Calculated properties

K2InAs in P63/mmc; PBEsol; density 3.539 g/cm³; mean distance to the nearest neighbour 3.231 Å; lattice constant a 5.275 Å; lattice constant c 10.44 Å; mean distance from the In site to its 3 nearest neighbours 3.045 Å
rhombohedral HfZnO3 in R32, #155, uniaxial ε_[0001] = +2.25%, ε_⊥ = 0; PBE+U; electron effective mass 0.37 electron masses
tetragonal PbFeO2 in P4/mmm, #123; PBEsol; magnetic moment 0.8 μB per atom
orthorhombic Ti3Nb in Imm2, #44; PBE; lattice constant a 2.819 Å; lattice constant b 9.443 Å; lattice constant c 5.270 Å; density 5.599 g/cm³; mean distance to the nearest neighbour 2.756 Å; shortest distance from Ti to its first shell of neighbours 2.739 Å
rhombohedral Hf2Zr2WC5 in R-3m, #166; PBEsol; calculated band gap 0.0 eV
ZrTiNb2N4 in R3m, -2% biaxial strain in the (0001) plane; optB88-vdW; density of states within about 0.2 eV of the Fermi level 0.437 states/eV per atom
quartz (SiO2) in P3221, #154, -1% biaxial strain parallel to (0001); PBE+D3(BJ); calculated smallest direct gap 6.216 eV; vs experiment: unstrained SiO2 (P42/mnm): optical gap = 8.75 eV (single crystal, 290 K, optical absorption threshold)
tetragonal GeZrO4 in P-4m2, #115; PBEsol; calculated smallest direct gap 1.086 eV
tetragonal Pb2TiMnO6 in P4/mmm, #123; TPSS; density of states within about 0.2 eV of the Fermi level 0.134 states/eV per atom; spin polarisation near the Fermi level 81.07 %; largest spin moment on one atom 2.724 μB
tetragonal CaLaInO4 in I4mm, #107; HSE06@PBE; calculated band gap 4.3 eV
Cd2SeTe in R3m, -3% biaxial strain in the (0001) plane; PBEsol (remark: without LO-TO splitting); highest zone-center phonon 182 cm⁻¹
In2GaBAs4 in Pm; SevenNet-0 (machine-learned potential); shear modulus (Hill average) 19.36 GPa; Young's modulus (Hill average) 51.90 GPa; Poisson's ratio (Hill average) 0.340; Vickers hardness (empirical estimate) 2.924 GPa; longitudinal speed of sound in a polycrystal 3.837 km/s; transverse speed of sound in a polycrystal 1.888 km/s